Computed values

rhombohedral UCdO4 (space group R-3m, no. 166) was studied in DFT-PBEsol, where its computed smallest direct gap equals 2.196 eV.
monoclinic FeSeO (space group P21/c, no. 14) was studied in DFT-HSE06, where its computed smallest direct gap equals 3.043 eV.
Within evGW0@r2SCAN, rhombohedral Mg2InVO6 (space group R3, no. 146) is found to have a computed smallest direct gap of 4.112 eV.
tetragonal Cs2HI (space group P4/mbm, no. 127) was studied in HSE06@PBE, where its computed smallest direct gap equals 3.928 eV.
Within evGW0@PBEsol, cubic ordered Mg0.75Cd0.25S (space group P-43m, no. 215) is found to have a computed smallest direct gap of 4.267 eV and a 50th-percentile optical transition energy of 8.369 eV.
Within HISS, orthorhombic BaCr2O5 (space group Pmmn, no. 59) ([001] axis strained uniaxially by +1.5%) is found to have a computed smallest direct gap of 3.890 eV.
Within DFT-HSE06, orthorhombic InGa4P3Sb2 (space group Imm2, no. 44) (ε = +1.6% along [001], all other strain components zero) is found to have a computed smallest direct gap of 0.692 eV, a strain energy per atom of 1.939 meV per atom and an axial stress under uniaxial loading (tensile positive) of 1.661 GPa.
orthorhombic KMg2F5 (space group Immm, no. 71) was studied in DFT-HSE06, where its computed smallest direct gap equals 8.857 eV.
Within DFT-r2SCAN, orthorhombic ordered ZnSe0.125Te0.875 (space group Pmm2, no. 25) (+3.6% [100]/[001] shear strain) is found to have a computed smallest direct gap of 1.426 eV.
trigonal BaVSbO6 (space group P312, no. 149) was studied in DFT-HSE06, where its computed smallest direct gap equals 3.105 eV and its 50th-percentile optical transition energy equals 7.745 eV.
Within r2SCAN+D3(BJ), triclinic Sn4SeS5Te2 (space group P1, no. 1) (remark: doubtful: the gap is so narrow that the bands may be crossed or inverted) is found to have a computed smallest direct gap of 0.220 eV.
orthorhombic ZrGeTe4 (space group Cmc21, no. 36) (at 1.5 GPa) was studied in r2SCAN+rVV10, where its computed smallest direct gap equals 0.420 eV.
Within HSE06+D3(BJ), orthorhombic C5H5BrClN (space group Pca21, no. 29) (at 2 GPa) (remark: doubtful: the cell isn't fully relaxed) is found to have a computed smallest direct gap of 3.972 eV and an orientationally averaged effective hole mass (harmonic average) of 2.968 m0.
Within optB88-vdW, CIN (space group Pmmn) is found to have a computed smallest direct gap of 3.673 eV.
cubic RhBiSe (space group P213, no. 198) was studied in DFT-PBEsol, where its computed smallest direct gap equals 0.654 eV.
Ga2AlN2P (space group Imm2) (+1% biaxial strain in the (010) plane, other dimensions held) was studied in B1WC, where its computed smallest direct gap equals 1.238 eV and its 50th-percentile optical transition energy equals 6.894 eV.
orthorhombic ordered Cd0.5Zn0.5Se (space group Pmc21, no. 26) was studied in revPBE0, where its computed smallest direct gap equals 2.591 eV. Experiment gives Cd0.5Zn0.5Se (alloy, F-43m) a band gap of 2.1 eV (experimental value quoted from Adachi's 2009 compilation).
cubic AuIF6 (space group Fm-3m, no. 225) was studied in optB88-vdW, where its computed smallest direct gap equals 1.503 eV.
monoclinic ordered Mo0.75W0.25O3 (space group Cm, no. 8) (under biaxial strain of +1% in the (001) plane) was studied in GW (G₀W₀@HSE06), where its computed smallest direct gap equals 3.720 eV.
trigonal SiC (space group P3m1, no. 156) (+2% biaxial strain in (11-20), no Poisson relaxation) was studied in GFN1-xTB (tight binding), where its computed smallest direct gap equals 2.860 eV. When unstrained SiC (cubic, F-43m) is measured, the smallest direct gap is 6.0 eV (300 K).
orthorhombic Li8SnSiO8 (space group Amm2, no. 38) was studied in DFT-HSE06, where its computed smallest direct gap equals 5.302 eV.
CaNbNO2 (space group I4/mcm) was studied in DFT-r2SCAN, where its computed smallest direct gap equals 1.036 eV.
Within HSE06+D3, trigonal SiSe2 (space group P-3m1, no. 164) is found to have a computed smallest direct gap of 1.901 eV.
triclinic C12H12N2Te2 (space group P-1, no. 2) was studied in DFT-r2SCAN, where its computed smallest direct gap equals 1.580 eV.
monoclinic C10H10Br4N2Zn (space group P21/c, no. 14) was studied in CAM-B3LYP, where its computed smallest direct gap equals 5.742 eV.
Mg2Cd4Se5S (space group P1) was studied in TASK, where its computed smallest direct gap equals 2.757 eV.
Within DFT-HSE06, rhombohedral H4SnNCl3 (space group R3, no. 146) is found to have a computed smallest direct gap of 3.636 eV and an orientationally averaged effective hole mass (harmonic average) of 0.469 m0.
cubic Cu3VSe4 (space group P-43m, no. 215) (initial structure: P-43m) was studied in DFT-HSE06, where its computed smallest direct gap equals 2.064 eV.
Within DFT-PBEsol, trigonal ScTlS2O8 (space group P-3m1, no. 164) is found to have a computed smallest direct gap of 4.202 eV.
Within DFT-HSE06, ferroelectric perovskite CdTiO3 (space group Pna21, no. 33) is found to have a computed smallest direct gap of 3.999 eV. As measured, CdTiO3 (Pnma) has a band gap of 2.8 eV (powder, diffuse reflectance).
Within DFT-HSE06, rhombohedral KBa2O6Br (space group R-3, no. 148) (in the unit cell of KBa2O6I) is found to have a computed smallest direct gap of 3.474 eV and a 50th-percentile optical transition energy of 10.82 eV.
Within r2SCAN0, tetragonal Zn5In2S8 (space group I-4m2, no. 119) is found to have a computed smallest direct gap of 3.635 eV. In the lab, Zn5In2S8 (P3m1) shows a band gap of 2.88 eV (powder, diffuse reflectance).